Computed values

DFT (LDA) gives KYGa2Sb2 (space group Pmm2) (at 3 GPa) a volume of 25 Å³/atom.

DFT (LDA) predicts that gallium aluminum nitride (GaAlN2) (space group R-3m, rhombohedral) (at 6 GPa) has a volume of 8 Å³/atom.

DFT (PBE) gives antiperovskite Mn3ZnC (space group Pm-3m, cubic) (no spin) a volume of 11 Å³/atom.

DFT (PBE) predicts that AgRuOS (space group R3m, rhombohedral) has a volume of 15 Å³/atom.

PET-MAD-S 1.6 (machine-learned potential) gives pyrochlore yttrium digermanate (+2.4% uniaxial strain along [111]) a volume of 11 Å³/atom. Experiment gives unstrained Y2Ge2O7 (P41212) a volume of 13.02 Å³/atom (diffraction).

DFT (r2SCAN) predicts that strontium zirconium niobium oxide (Sr2ZrNbO6) (space group P4/mmm, tetragonal) has a volume of 14 Å³/atom.

PET-MAD-S 1.6 (machine-learned potential) gives rocksalt strontium monoxide a volume of 17 Å³/atom. As measured, it has a volume of 17.01 Å³/atom (diffraction).

LAK gives scandium ruthenium germanide (ScRuGe) (space group P-62m, hexagonal) (-3.6% biaxial strain in the (0001) plane) a volume of 16 Å³/atom.

DFT (r2SCAN) gives In4SiO8 (space group C2/m) (at 4.5 GPa) a volume of 12 Å³/atom.

DFT (PBE) gives silver tin lead oxide (Ag5SnPbO6) (space group P312, trigonal) (-0.75% uniaxial strain along [11-20]) a volume of 15 Å³/atom.

PBE+D3(BJ) predicts that magnesium zinc chloride (Mg2ZnCl6) (space group C2/m, monoclinic) (-2% biaxial strain in the (001) plane) has a volume of 21 Å³/atom.

PET-MAD-S 1.6 (machine-learned potential) predicts that potassium sodium bromide (K3Na2Br5) (space group I4/mmm, tetragonal) has a volume of 32 Å³/atom.

DFT (PBEsol) gives Ga2PAs (space group Cm, monoclinic) (+3.6% biaxial strain in the (010) plane) a volume of 23 Å³/atom.

DFT (PBEsol) predicts that Mg4SeTe3 (space group R3m, rhombohedral) has a volume of 31 Å³/atom.

DFT (r2SCAN) gives the Be-Hf compound Be5Hf (space group P6/mmm, hexagonal) a volume of 10 Å³/atom.

DFT (PBE) gives iron nickel boride (Fe3NiB4) (space group Cm, monoclinic) (-1% uniaxial strain along [100]) a volume of 8 Å³/atom.